* SnSi2O6 (space group C2): PBE static relative permittivity 5.7
* GeSi2N4 (space group Pm): PBEsol static relative permittivity 8.8
* CdMg2ZnO4 (space group Amm2): PBEsol static relative permittivity 7.5
* MgZnO2 (space group Cmmm): PBE static relative permittivity 7.3
* α-cristobalite SiO2 (space group P41212): PBE static relative permittivity 4.0 [experiment: static permittivity = 3.81 (cristobalite, ceramic, microwave frequency)]
* CdZrO3 (space group R32): PBE static relative permittivity 24.9
* Tl3Br2I (space group P-6m2): PBEsol static relative permittivity 17.7
* ordered CsMg0.5Zn0.5F3 (space group Fm-3m): PBEsol static relative permittivity 8.3
* ordered Al2Zr0.5Ti0.5O5 (space group Amm2): PBEsol static relative permittivity 18.5
* Sc4AlInN6 (space group C2/m): PBEsol static relative permittivity 44.4
* ordered AlAs0.75P0.25 (space group P-43m): PBEsol (remark: doubtful) static relative permittivity 11.3
* ordered Mg0.5Zn0.5GeO3 (space group R3): PBEsol static relative permittivity 13.0
* CaMgTe2 (space group P3m1): PBEsol static relative permittivity 7.5
* Ge2SiN4 (space group R3m): PBE static relative permittivity 15.6
* In2AlGaS3Se (space group Pm): PBEsol static relative permittivity 17.8
* BeBrCl (space group Ima2): PBE+D3(BJ) static relative permittivity 3.8
* Sr2OsH6 (space group Fm-3m): PW91 static relative permittivity 10.6
* LiNO2 (space group Imm2): PBEsol static relative permittivity 11.5
* ordered Cd0.25Mg0.75Se0.25Te0.5S0.25 (space group Pmm2): PBEsol static relative permittivity 8.5
* ordered Hf0.5Ti0.5O2 (space group I41/a): PBEsol static relative permittivity 31.2 [experiment: Hf0.5Ti0.5O2 (alloy, Pbcn): static permittivity = 33 (293 K, dielectric measurement at 1 kHz)]
* ThGeO4 (space group I41/amd): r2SCAN static relative permittivity 13.7
* BaPbTi2O6 (space group R3m): PBEsol static relative permittivity 165.0
* ordered Sc0.25In0.25Ga0.5N (space group P2/m): PBEsol (remark: doubtful) static relative permittivity 55.3
* ordered LiZnAs0.25P0.75 (space group P-43m): PBE (remark: doubtful) static relative permittivity 16.9